Calculated properties

| Crystal | Symmetry | Case | measured | Method | Remark | Result |
|---|---|---|---|---|---|---|
| Zr2WGe2 | P4/mbm, no. 127 | - | - | DFT-r2SCAN | - | unit cell dimension a 6.816 Å; lattice parameter c 3.824 Å |
| Mg3BN3 | P4/mmm, no. 123 | calcium substituting for magnesium (Ca_{Mg}) (5-fold site), 1-in-24 replacement | - | DFT-r2SCAN | - | unit cell dimension a 3.103 Å; lattice parameter c 7.869 Å; average nearest-neighbor distance at the 5-coordinate dopant site 2.357 Å; ΔV_atom/V_atom 1.548 % |
| RbCrSe2 | R3m, no. 160 | - | - | DFT-r2SCAN | - | unit cell dimension a 3.850 Å; lattice parameter c 23.26 Å; crystal density 4.928 g/cc; average distance from each atom to its closest neighbor 2.782 Å; minimum nearest-neighbour distance 2.588 Å |
| RuSeTe | P213 | - | - | DFT-r2SCAN | - | unit cell dimension a 6.214 Å |
| Mo2Ga2C | P63/mmc, no. 194 | silicon substituting for molybdenum (Si_{Mo}), 1-in-16 replacement | - | DFT-r2SCAN | - | unit cell dimension a 3.041 Å; lattice parameter c 17.95 Å; average nearest-neighbor distance at the 3-coordinate dopant site 2.008 Å; ΔV_atom/V_atom -0.274 % |
| MnB2SnO6 | R-3 | - | a = 4.768, c = 15.312 Å (300 K, powder X-ray diffraction) | DFT-r2SCAN | - | unit cell dimension a 4.776 Å; lattice parameter c 15.32 Å |
| Au2CuIn | I4/mmm | - | - | DFT-r2SCAN | - | unit cell dimension a 4.228 Å; lattice parameter c 7.611 Å; crystal density 13.97 g/cc; average distance from each atom to its closest neighbor 2.844 Å; minimum nearest-neighbour distance 2.844 Å |
| NbV4Fe5 | P4/mmm, no. 123 | - | - | DFT-r2SCAN | doubtful | unit cell dimension a 2.945 Å; lattice parameter c 15.07 Å |
| Ta3Si5C8 | P3m1 | N substituting for C (site 3 of 8), 3.12% N | - | DFT-r2SCAN | - | unit cell dimension a 3.166 Å; lattice parameter c 21.67 Å; average nearest-neighbor distance at the 4-coordinate dopant site 1.991 Å; ΔV_atom/V_atom -0.344 % |
| Ag4Cu | R-3m, no. 166 | - | - | DFT-r2SCAN | - | unit cell dimension a 2.857 Å; lattice parameter c 34.40 Å; crystal density 10.14 g/cc; average distance from each atom to its closest neighbor 2.756 Å; minimum nearest-neighbour distance 2.688 Å |
| Pd5AuIn3 | P63/mcm | Li substituting for Pd (14-fold site), 1 in 20 | - | DFT-r2SCAN | - | unit cell dimension a 7.921 Å; lattice parameter c 5.621 Å; average nearest-neighbor distance at the 14-coordinate dopant site 2.955 Å; ΔV_atom/V_atom -0.169 % |
| Ga2Al5P5As2 | Cm, no. 8 | cadmium substituting for gallium (Cd_{Ga}) (next to 3 As and 1 P), 16.7% Cd doping | - | DFT-r2SCAN | - | unit cell dimension a 17.22 Å; cell length b 3.881 Å; lattice parameter c 9.642 Å; average nearest-neighbor distance at the 4-coordinate dopant site 2.574 Å; ΔV_atom/V_atom 0.878 % |
| Ba5V5O14 | P-3m1, no. 164 | chromium substituting for vanadium (Cr_{V}) (site 2 of 3), 1-in-5 replacement | - | DFT-r2SCAN | - | unit cell dimension a 5.761 Å; lattice parameter c 12.06 Å; average nearest-neighbor distance at the 6-coordinate dopant site 2.010 Å; ΔV_atom/V_atom -0.203 % |
| ordered In0.375Ga0.625P | Fmm2, no. 42 | zinc substituting for gallium (Zn_{Ga}) (site 1 of 4), 1-in-10 replacement | - | DFT-r2SCAN | - | unit cell dimension a 7.891 Å; cell length b 7.912 Å; lattice parameter c 22.70 Å; average nearest-neighbor distance at the 4-coordinate dopant site 2.362 Å; ΔV_atom/V_atom -0.067 % |
| eulytite (Bi4Si3O12) | - | cobalt substituting for bismuth (Co_{Bi}), 1-in-8 replacement | - | DFT-r2SCAN | - | unit cell dimension a 10.30 Å; average nearest-neighbor distance at the 3-coordinate dopant site 1.805 Å; ΔV_atom/V_atom -0.246 % |
| WAs2 | C2/m | Fe substituting for W, 1 in 12 | - | DFT-r2SCAN | - | unit cell dimension a 9.053 Å; cell length b 3.363 Å; lattice parameter c 7.671 Å; average nearest-neighbor distance at the 11-coordinate dopant site 2.799 Å; ΔV_atom/V_atom -0.610 % |
| orthorhombic CsH2AsO4 | - | - | a = 11.103, b = 11.516, c = 7.87 Å (diffraction, on the paper's own axes) | DFT-HSE06 | - | unit cell dimension a 11.29 Å; cell length b 11.70 Å; lattice parameter c 7.954 Å |
| Mn2Ga2Ge | P-3m1, no. 164 | - | - | DFT-PBEsol | - | unit cell dimension a 4.083 Å; lattice parameter c 4.982 Å; crystal density 7.432 g/cc; average distance from each atom to its closest neighbor 2.440 Å; minimum nearest-neighbour distance 2.422 Å |
| USbBi | P4/nmm, no. 129 | cadmium substituting for bismuth (Cd_{Bi}), 1-in-8 replacement | - | DFT-PBEsol | - | unit cell dimension a 4.336 Å; lattice parameter c 8.606 Å; average nearest-neighbor distance at the 12-coordinate dopant site 3.363 Å; ΔV_atom/V_atom -1.105 % |
| Co7Ga3 | C2/m | - | - | DFT-r2SCAN | - | unit cell dimension a 12.12 Å; cell length b 4.018 Å; lattice parameter c 4.939 Å; crystal density 8.932 g/cc; average distance from each atom to its closest neighbor 2.432 Å; β (conventional cell) 106.0 degrees |
| CsCl-type RuSi | Pm-3m, no. 221 | antimony substituting for ruthenium (Sb_{Ru}), 1-in-16 replacement | - | DFT-r2SCAN | - | unit cell dimension a 2.951 Å; average nearest-neighbor distance at the 8-coordinate dopant site 2.707 Å; ΔV_atom/V_atom 3.597 % |
| Sc3GeN2 | P63/mmc, no. 194 | - | - | DFT-r2SCAN | - | unit cell dimension a 3.219 Å; lattice parameter c 18.69 Å |
| In4Al4P5Sb3 | Pm, no. 6 | silicon substituting for phosphorus (Si_{P}) (site 4 of 5), 1-in-10 replacement | - | DFT-r2SCAN | - | unit cell dimension a 8.448 Å; cell length b 4.119 Å; lattice parameter c 12.65 Å; average nearest-neighbor distance at the 4-coordinate dopant site 2.506 Å; ΔV_atom/V_atom 0.211 % |
| CoCu3Al5 | I-4m2, no. 119 | - | - | DFT-PBEsol | - | unit cell dimension a 3.981 Å; lattice parameter c 17.05 Å; crystal density 4.728 g/cc; average distance from each atom to its closest neighbor 2.411 Å; minimum nearest-neighbour distance 2.399 Å |